{"compound": "Ag6Mo2O7F3Cl", "space_group": "#156", "system": "O-site H (site 2 of 3), substitution level 1/14", "method": "DFT (r2SCAN)", "cell spin magnetic moment [Bohr magnetons]": 1, "maximum spin magnetic moment on a single atom [Bohr magnetons]": 0.473}
{"compound": "SrYCuS3", "space_group": "#63", "system": "neutral missing Cu atom, 36-atom host supercell, chemical potentials taken from the elemental phases", "method": "DFT (r2SCAN)", "formation energy [eV]": 1.17}
{"compound": "NiSn6Bi", "space_group": "#12", "method": "hybrid DFT (HSE06)", "remark": "doubtful: it includes the strain energy of another functional's geometry", "E_f [eV per atom]": 0.06}
{"compound": "Sc4Zn(101) surface", "space_group": "#139", "system": "film thickness 6.4 Å", "method": "rev-vdW-DF2", "DOS near EF (about ±0.2 eV) [states/eV per atom]": 1.925}
{"compound": "Hf4InC2Sb(11-20) surface", "space_group": "#187", "system": "film thickness 8.3 Å", "method": "HLE17", "WF [eV]": 4.18}
{"compound": "In4Se3S", "space_group": "#160", "system": "neutral missing In atom (site 4 of 4), 32-atom supercell", "method": "r2SCAN+rVV10", "remark": "doubtful: the moment doesn't fit the electron count, so bands are partly filled on this k-mesh", "cell spin magnetic moment [Bohr magnetons]": 0.631, "maximum spin magnetic moment on a single atom [Bohr magnetons]": 0.180}
{"compound": "LiHTe(110) surface", "space_group": "#26", "system": "film thickness 3.7 Å", "method": "hybrid DFT (HSE06)", "electron affinity [eV]": 1.87}
{"compound": "Ti2Mo2S7Te", "space_group": "#156", "system": "Ti-site Bi (3-fold site), substitution level 1/8", "method": "OFR2", "remark": "doubtful", "cell spin magnetic moment [Bohr magnetons]": 1.176}
{"compound": "CoPdAu2Sn4(010) surface", "space_group": "#12", "system": "film thickness 6.2 Å", "method": "DFT (r2SCAN)", "WF [eV]": 4.42}
{"compound": "MgCdSSe", "space_group": "#156", "method": "hybrid DFT (HSE06)", "computed maximum gap around the Fermi energy [eV]": 2.225, "computed ε(lowest unoccupied) − ε(highest occupied) [eV]": 2.225}
{"compound": "Si4CGe3", "space_group": "#25", "method": "MVS", "DOS near EF (about ±0.4 eV) [states/eV per atom]": 0.041}
{"compound": "Co3Zn(10-10) surface", "space_group": "#166", "system": "film thickness 6.5 Å", "method": "HSEsol", "remark": "doubtful: it includes the strain energy of another functional's geometry", "surface energy γ [J/m^2]": 2.01}
{"compound": "CoPtO3", "space_group": "Cmmm", "method": "r2SCAN-L", "DOS near EF (about ±0.4 eV) [states/eV per atom]": 0.305, "spin polarization near EF [%]": -63.46, "maximum spin magnetic moment on a single atom [Bohr magnetons]": 2.573}
{"compound": "Mg3BN3", "space_group": "P4/mmm", "system": "(110) surface, 6.5 Å film", "method": "hybrid DFT (HSE06)", "mean nearest-neighbour distance [Å]": 1.740, "distance between the top and bottom atomic planes of the slab [Å]": 4.489, "min. internuclear distance [Å]": 1.340}
{"compound": "W2IrRh(110) surface", "space_group": "#123", "system": "film thickness 5.8 Å", "method": "hybrid DFT (HSE06)", "DOS near EF (about ±0.2 eV) [states/eV per atom]": 0.591}
{"compound": "RhNiCu4(110) surface", "space_group": "#123", "system": "film thickness 3.6 Å", "method": "DFT-PBEsol", "spin polarization near EF [%]": -45.32, "maximum spin magnetic moment on a single atom [Bohr magnetons]": 0.520}
{"compound": "Ga2AsSb", "space_group": "P1", "system": "neutral Sb vacancy (site 1 of 4), 48-atom cell", "method": "DFT (r2SCAN)", "average outward relaxation of the first-neighbor shell around the defect [Å]": -0.344, "displacement d_max of the most displaced host atom [Å]": 0.579}
{"compound": "CaAg2In2", "space_group": "#69", "system": "Ca-site Zr, substitution level 1/6", "method": "DFT (r2SCAN)", "remark": "doubtful: it includes the strain energy of another functional's geometry", "substitution energy [eV]": 1.61}
{"compound": "Zr2Ti2C3N", "space_group": "R-3m", "system": "(11-20) surface, 4.7 Å film", "method": "DFT-PBEsol", "surface energy γ [J/m^2]": 3.41}
{"compound": "MnAu3(0001) surface", "space_group": "#194", "system": "film thickness 9.4 Å", "method": "hybrid DFT (HSE06)", "remark": "not the ground state", "magnetic moment per atom [μ_B/atom]": 1.23}
{"compound": "BaSrCaRuO6", "space_group": "F-43m", "method": "WC", "remark": "not the ground state", "DOS near EF (about ±0.4 eV) [states/eV per atom]": 0.390, "spin polarization near EF [%]": 59.77, "maximum spin magnetic moment on a single atom [Bohr magnetons]": 0.908}
{"compound": "Ru4Ir5", "space_group": "#139", "method": "hybrid DFT (HSE06)", "DOS near EF (about ±0.4 eV) [states/eV per atom]": 0.746}
{"compound": "GaSe", "space_group": "P-6m2", "system": "Na substituting for Ga (site 1 of 2), 1 in 16", "method": "r2SCAN+D3(BJ)-ATM", "substitution energy [eV]": 0.85}
{"compound": "Ga7AlAs8", "space_group": "#146", "system": "Ga-site Ti (site 3 of 3), substitution level 1/14", "method": "r2SCAN+D3(BJ)", "remark": "doubtful: the run may have ended in a false, metastable or unconverged electronic or spin state", "computed maximum gap around the Fermi energy [eV]": 0.314, "computed ε(lowest unoccupied) − ε(highest occupied) [eV]": 0.000}
{"compound": "titanium orthosilicate (TiSiO4)", "space_group": "#186", "method": "DFT-PBEsol", "remark": "without LO-TO splitting", "highest-frequency Γ mode without LO–TO splitting [cm^-1]": 1129}
{"compound": "Th3As4", "space_group": "#220", "method": "TASK", "computed maximum gap around the Fermi energy [eV]": 0.848, "computed ε(lowest unoccupied) − ε(highest occupied) [eV]": 0.848, "measured": "band gap = 0.43 eV (experimental value quoted from the Gmelin handbook)"}
{"compound": "NiAgCu2", "space_group": "R-3m", "system": "(11-20) surface, 6.6 Å film", "method": "DFT-PBEsol", "WF [eV]": 4.47}
{"compound": "CsAlTe2", "space_group": "I4/mcm", "system": "(100) surface, 4.5 Å film", "method": "DFT (r2SCAN)", "electron affinity [eV]": 2.42}
{"compound": "Pd3In", "space_group": "#59", "method": "PET-OMat-S (machine-learned potential)", "bulk modulus B0 [GPa]": 140}
{"compound": "InAsS3", "system": "atomically thin sheet", "method": "DFT-PBEsol", "computed maximum gap around the Fermi energy [eV]": 1.099, "computed ε(lowest unoccupied) − ε(highest occupied) [eV]": 1.099}
{"compound": "IrIn3", "space_group": "#136", "system": "In-site Ag (8-fold site), substitution level 1/24", "method": "PET-OMAD-S (machine-learned potential)", "substitution energy [eV]": 0.09}
{"compound": "Ba2LaRuO6", "space_group": "P-1", "system": "Co substituting for Ru, 1 in 4", "method": "r2SCAN+rVV10", "remark": "not the ground state", "cell spin magnetic moment [Bohr magnetons]": 11, "maximum spin magnetic moment on a single atom [Bohr magnetons]": 1.805}